Compound; Symmetry; Case; Method; Volume per atom [A^3/atom]; observed
GdEuB12; Fm-3m; -; PBE+U; 10.1; -
F9Na2Ni3Rb; P63/mmc; -; PBE+U; 13.6; -
PtPdSi; P63/mmc; -; DFT (PBEsol); 14.1; -
HfMoN2; P-6m2; -; r²SCAN+SOC; 12.6; -
Cu6GeZn; P-6m2; +1% [0001] uniaxial strain; PET-OMAD-S (machine-learned potential); 12.0; -
La2ZnGe3Si3; Amm2; -; SevenNet-0 (machine-learned potential); 21.3; -
ordered Mg0.4Zn0.6O; Imm2; +0.5% isotropic strain within the (010) plane; MACE-MPA-0+D3(BJ) (machine-learned potential); 12.1; -
NaMnO2; P2/c; -; DFT (PBEsol); 10.6; NaMnO2 (C2/m): volume 10.70 Å³/atom (diffraction)